{"compound": "K2MnCl4Br2", "space_group": "I4/mmm, no. 139", "system": "-1.2% (001) biaxial strain", "method": "DD-r²SCANH", "largest spin moment on one atom [μB]": 3.510}
{"compound": "NdHI2", "space_group": "P6_3/mmc, no. 194", "method": "LDA", "largest spin moment on one atom [μB]": 3.107}
{"compound": "LiFeF6", "space_group": "P312, no. 149", "method": "DD-PBE0", "largest spin moment on one atom [μB]": 2.804}
{"compound": "Ga2CrN3", "space_group": "C2/m, no. 12", "method": "PBE0", "largest spin moment on one atom [μB]": 2.665}
{"compound": "wolframite-type NiMoO4", "space_group": "P2/c", "system": "-1% biaxial strain in the (010) plane", "method": "r2SCAN", "remark": "not the ground state", "largest spin moment on one atom [μB]": 1.642, "energy relative to the unstrained cell [meV/atom]": 1.905, "mean in-plane stress, positive in tension [GPa]": -2.945, "observed": "unstrained NiMoO4 (C2/m): ordered moment = 1.45 μB (for Ni, 1.5 K, neutron powder diffraction)"}
{"compound": "TaCoSn", "space_group": "F-43m, no. 216", "system": "same cell size and shape as VCoSn", "method": "LDA", "largest spin moment on one atom [μB]": 0.000}
{"compound": "Fr2MoOI5", "space_group": "I4mm, no. 107", "system": "[110] axis strained uniaxially by -3%", "method": "LAK", "remark": "not the ground state", "largest spin moment on one atom [μB]": 0.899}
{"compound": "YCrF6", "space_group": "R-3, no. 148", "system": "ε_biax = -4.5% in the (0001) plane, all other strains zero", "method": "PBE0", "largest spin moment on one atom [μB]": 2.574, "energy relative to the unstrained cell [meV/atom]": 5.197, "mean in-plane stress, positive in tension [GPa]": -0.976}
{"compound": "CrFeF6", "space_group": "R-3, no. 148", "method": "mTASK", "remark": "not the ground state", "largest spin moment on one atom [μB]": 4.415}
{"compound": "MnSnF6", "space_group": "Fm-3m, no. 225", "method": "MGGAC", "remark": "not the ground state", "largest spin moment on one atom [μB]": 4.667}
{"compound": "Ca5VO6", "space_group": "C2/m, no. 12", "system": "[010] axis strained uniaxially by -1%", "method": "r²SCAN+D3(BJ)", "remark": "not the ground state", "largest spin moment on one atom [μB]": 2.416}
{"compound": "Mg3Mn3Se4Te2", "space_group": "P3m1", "system": "+3% biaxial strain in the (0001) plane", "method": "AM05+U", "remark": "not the ground state", "largest spin moment on one atom [μB]": 4.593}